formula  space group  case  method  remark  highest Γ-point phonon frequency [cm⁻¹]  measured
MoSTe  Cm  +3% [010] uniaxial strain, lateral dimensions fixed  r²SCAN+D3(BJ)  without LO-TO splitting  407  -
Ta6AlSn  Pm-3  -  MACE-MPA-0 (machine-learned potential)  without LO-TO splitting  152  -
RbCu2VS4  Ama2  +6.75% shear strain between [100] and [010]  MACE-MPA-0 (machine-learned potential)  without LO-TO splitting  440  -
Cu2InAlO4  C2/m  -  PBEsol  without LO-TO splitting  706  -
SrCa2LaNi  P4/mmm  -  r2SCAN  without LO-TO splitting  184  -
Sr3BeN2O  P4/mmm  -  MACE-MPA-0 (machine-learned potential)  without LO-TO splitting  1218  -
KTe (dipotassium ditelluride)  Pbam  cell parameters taken from RbTe  PBEsol  without LO-TO splitting  148  -
Fe2Pt2Al  C2/m  -  MACE-MPA-0 (machine-learned potential)  without LO-TO splitting  295  -
MgCdInBi  Pmmm  -2.4% [001] uniaxial strain, lateral dimensions fixed  PBEsol  without LO-TO splitting  182  -
Ga3NP2  Imm2  -  PBEsol  without LO-TO splitting  577  -
TaTe4 (tantalum tetratelluride)  P4/mcc  -  PET-OMAD-S (machine-learned potential)  without LO-TO splitting  183  -
Hg4S3Te  Amm2  -  PET-MAD-S 1.6 (machine-learned potential)  without LO-TO splitting  263  -
rock-salt CaO  Fm-3m  -1.5% uniaxial strain along [110]  r2SCAN  without LO-TO splitting  306  unstrained CaO (Fm-3m): highest zone-centre phonon = 295 cm⁻¹ (infrared dielectric response)
KClF2  P63/mmc  -  r2SCAN  without LO-TO splitting  584  -
AgInTe2 (silver indium telluride)  I-42m  -  PBEsol  without LO-TO splitting  211  AgInTe2 (I-42d): highest zone-centre phonon = 168 cm⁻¹ (far-infrared reflectivity)
BaInGeH  P3m1  cell parameters taken from SrInGeH  HISS  without LO-TO splitting  1112  -
In2GaSbAs2  Imm2  -  r2SCAN  without LO-TO splitting  245  -
hexagonal Sc3In  P6_3/mmc  -  r2SCAN  without LO-TO splitting  247  -
Cd5S3Se2  I-4m2  +2% [001] uniaxial strain, lateral dimensions fixed  r2SCAN  without LO-TO splitting  277  -
Rb2H2Te  C2/c  -  r2SCAN  without LO-TO splitting  4286  -
Ca3WO6 (tricalcium tungstate)  C2/m  [100] axis strained uniaxially by -1.5%  PBEsol  without LO-TO splitting  812  unstrained Ca3WO6 (P21/c): highest zone-centre phonon = 810 cm⁻¹ (polycrystal, Raman)
CsMgH2F  P4/mmm  -  PET-MAD-S 1.6+D3(BJ) (machine-learned potential)  without LO-TO splitting  868  -
IrAg7  Fm-3m  biaxially strained by +3% in the (001) plane, cell otherwise fixed  CHGNet 0.3.0 (machine-learned potential)  without LO-TO splitting  122  -
Nb3Mo2Ru  P4/mmm  -  PET-OMAD-S (machine-learned potential)  without LO-TO splitting  258  -